Calculated properties

crystal, space group, system, method, remark, result, measured
NaSrAs, P-62m, "neutral Na vacancy, 27-atom cell", HSE06+D3(BJ), -, calculated max. energy gap near EF 1.343 eV; calculated E_LUMO − E_HOMO 0.206 eV; maximum local spin moment 0.112 μ_B, -
alpha-lead fluoride, No. 62, "In-for-Pb substitution, doped with 12.5% indium", DFT-r2SCAN, -, calculated max. energy gap near EF 2.470 eV; calculated E_LUMO − E_HOMO 0.826 eV, "undoped PbF2 (CaF2 type, Fm-3m): band gap 5.0 eV (approximate)"
cadmium gallate spinel, -, "In-for-Ga substitution, 1-in-8 replacement", PBE0@PBE, -, calculated max. energy gap near EF 3.579 eV; calculated E_LUMO − E_HOMO 3.579 eV, "undoped CdGa2O4 (Fd-3m): band gap 3.5 eV (powder, diffuse reflectance)"
tetragonal hafnium oxide, -, "F-for-O substitution, 25% F-doped, under +0.5% (001) epitaxial strain", DFT-r2SCAN, -, calculated max. energy gap near EF 3.714 eV; calculated E_LUMO − E_HOMO 0.000 eV, HfO2 (phase not stated): band gap 6.0 eV (gate oxide)
Hf3ZrO8, No. 25, "neutral vacant Hf site (site 1 of 2), 24-atom supercell", r²SCAN+D3(BJ)-ATM, -, calculated max. energy gap near EF 3.238 eV; calculated E_LUMO − E_HOMO 0.762 eV, -
Mg2TiGeO6, No. 146, "neutral F in an interstitial position, 40-atom supercell", DFT-PBE, -, calculated max. energy gap near EF 3.043 eV; calculated E_LUMO − E_HOMO 0.000 eV, -
Mg3P2 (magnesium phosphide), No. 164, -, MS2, -, calculated max. energy gap near EF 1.580 eV; calculated E_LUMO − E_HOMO 1.580 eV, Mg3P2 (Ia-3): band gap 1.6 eV (approximate value)
Ge3Sn2SiN8, Pm, "neutral Ge vacancy (site 3 of 3), 28-atom cell", HSE06@PBE, doubtful, calculated max. energy gap near EF 0.616 eV, -
CdMg2O3, I-4m2, "Cu substituting for Mg, 25% Cu", DFT-HSE06, -, calculated max. energy gap near EF 2.329 eV; calculated E_LUMO − E_HOMO 2.329 eV; total magnetization of the cell 1 μ_B; maximum local spin moment 0.757 μ_B, -
Ge2AsP, -, "Si-for-As substitution (site 3 of 3) in a sheet, doped with 16.7% silicon", PBE+D3(BJ), -, calculated max. energy gap near EF 0.946 eV; calculated E_LUMO − E_HOMO 0.441 eV, -
wurtzite magnesium telluride, -, -, DFT-HSE06, -, calculated max. energy gap near EF 3.290 eV; calculated E_LUMO − E_HOMO 3.290 eV, "band gap 3.49 eV (β, wurtzite, direct)"
MgZn3O4, No. 221, "In-for-Zn substitution, 1-in-12 replacement", DFT-PBE, -, calculated max. energy gap near EF 0.725 eV; calculated E_LUMO − E_HOMO 0.000 eV, "MgZn3O4 (alloy, P63mc): band gap 3.83 eV (film, optical absorption)"